Computed values

Crystal  Space group  System  Functional  Cell volume per atom [Å³ per atom]  experiment
ZnSO4  F-43m  -  MACE-MPA-0 (machine-learned potential)  20.6  ZnSO4 (Pnma): volume 11.55 Å³/atom (diffraction)
ordered ZnS0.5Se0.5  R3m  -  PBEsol  20.8  -
ordered In0.75Ga0.25Se  I-42m  +1% (001) biaxial strain  CHGNet 0.3.0 (machine-learned potential)  28.4  -
Zr2Ti2CoPt  C2/m  +1% (100) biaxial strain  EAM (force field)  17.7  -
GeSi7  P-43m  -  LDA  20.1  -
In2NSb  Pmn2_1  -  PET-MAD-S 1.6 (machine-learned potential)  23.1  -
elpasolite Na2LiAlH6  -  uniaxial [110] strain of -2%  PBEsol  9.5  -
Ag5CrNi4O10  P-1  -  PBE+U  11.3  -
ordered Cd0.5Zn0.5PS3  C2  -2% (001) biaxial strain  PBE+D3(BJ)  19.8  -
CdMg4SeTe4  R-3m  -  MACE-MPA-0 (machine-learned potential)  26.0  -
CoPdNi2  Pmm2  -  EAM (force field)  12.2  -
ordered H2Mg0.5Zn0.5O2  C2/m  -  LDA  7.3  -